Simulation summary

formula & symmetry & measured & functional & remark & B/G & longitudinal sound velocity vL [km/s] & shear wave velocity [km/s] & average sound velocity [km/s] & ΘD [K] & lower limit of lattice thermal conductivity [W/(m K)] \\
\hline
CsK2Au3Bi2 & R-3m, rhombohedral & - & r2SCAN+rVV10 & - & 1.93 & 2.19 & 1.21 & 1.35 & 127 & 0.26 \\
WRuPt4 & C2/m & - & DFT (r2SCAN) & metallic, and in good metals electrons carry most of the heat & 2.21 & 4.91 & 2.61 & 2.91 & 352 & 0.93 \\
Sr3Pd2Ag4 & C2/m, monoclinic & - & DFT (r2SCAN) & metallic, and in good metals electrons carry most of the heat & 2.68 & 3.30 & 1.65 & 1.85 & 187 & 0.43 \\
Mg & R-3m & Mg (P63/mmc): longitudinal speed of sound 5.77 km/s (polycrystal, 295 K), transverse speed of sound 3050 m/s (mean value), mean speed of sound 3.409 km/s (Debye average of CRC Handbook measured speeds), Debye temperature 330 K (average value) & DFT (r2SCAN) & metallic, and in good metals electrons carry most of the heat & 1.83 & 6.18 & 3.48 & 3.87 & 407 & 0.91 \\
TaPd3Pt4 & I4/mmm, tetragonal & - & DFT (r2SCAN) & metallic, and in good metals electrons carry most of the heat & 2.67 & 4.50 & 2.25 & 2.52 & 302 & 0.81 \\
SnSeS & Pmn21, orthorhombic & - & r2SCAN+rVV10 & - & 1.57 & 3.45 & 2.03 & 2.25 & 229 & 0.49 \\
Zr2RhPt & Amm2, orthorhombic & - & DFT (r2SCAN) & metallic, and in good metals electrons carry most of the heat & 3.99 & 4.63 & 2.01 & 2.27 & 255 & 0.68 \\
Y2IrSn2 & C2/m, monoclinic & - & DFT (r2SCAN) & metallic, and in good metals electrons carry most of the heat & 2.02 & 4.24 & 2.31 & 2.58 & 266 & 0.59 \\
CaPt2O6 & P-31m, trigonal & - & DFT (r2SCAN) & metallic, and in good metals electrons carry most of the heat & 2.42 & 4.72 & 2.43 & 2.73 & 346 & 0.97 \\
CaRuF6 & R-3, rhombohedral & - & DFT (r2SCAN) & - & 0.96 & 2.97 & 1.96 & 2.15 & 259 & 0.63 \\
SrCaNi3 & P3m1, trigonal & - & r2SCAN+rVV10 & metallic, and in good metals electrons carry most of the heat & 2.13 & 4.05 & 2.18 & 2.43 & 253 & 0.57 \\
Eu2(CO3)3 & C2, monoclinic & - & DFT (r2SCAN) & - & 2.09 & 4.69 & 2.53 & 2.83 & 347 & 0.92 \\
K3FeSe3 & P21/c, monoclinic & - & r2SCAN+rVV10 & - & 2.23 & 3.16 & 1.67 & 1.87 & 180 & 0.38 \\
WNi4Pt3 & C2/m, monoclinic & - & DFT (r2SCAN) & metallic, and in good metals electrons carry most of the heat & 2.54 & 4.92 & 2.50 & 2.80 & 356 & 1.0 \\
CaMnTeO6 & P312, trigonal & - & r2SCAN+U & - & 1.91 & 6.46 & 3.59 & 4.00 & 514 & 1.4 \\
Ba3Sn2O7 & I4/mmm & - & DFT (r2SCAN) & - & 1.83 & 5.64 & 3.17 & 3.53 & 422 & 1.1 \\
Cs2RbMn2F7 & I4/mmm & - & r2SCAN+U & - & 2.28 & 3.96 & 2.08 & 2.33 & 265 & 0.66 \\
Fe2HfGe & Fm-3m, cubic & - & DFT (r2SCAN) & - & 1.26 & 5.25 & 3.27 & 3.60 & 455 & 1.2 \\
Cu3ZnAl2 & Imma, orthorhombic & - & DFT (r2SCAN) & metallic, and in good metals electrons carry most of the heat & 2.54 & 5.58 & 2.83 & 3.18 & 405 & 1.1 \\
Sc3NiPd2Al3 & P-62m, hexagonal & - & DFT (r2SCAN) & metallic, and in good metals electrons carry most of the heat & 3.73 & 5.47 & 2.43 & 2.74 & 318 & 0.87 \\
W4Mo5Cr & P4/mmm, tetragonal & - & DFT (r2SCAN) & metallic, and in good metals electrons carry most of the heat & 2.16 & 5.85 & 3.13 & 3.50 & 419 & 1.1 \\
SrCr6S8 & R-3, rhombohedral & - & DFT (r2SCAN) & - & 1.73 & 5.12 & 2.93 & 3.25 & 364 & 0.86 \\
FeTeBr7 & P1, triclinic & - & r2SCAN+U+rVV10 & - & 1.76 & 2.26 & 1.29 & 1.43 & 133 & 0.26 \\
Rh3Pt4 & Immm, orthorhombic & - & DFT (r2SCAN) & metallic, and in good metals electrons carry most of the heat & 2.35 & 4.57 & 2.38 & 2.66 & 324 & 0.87 \\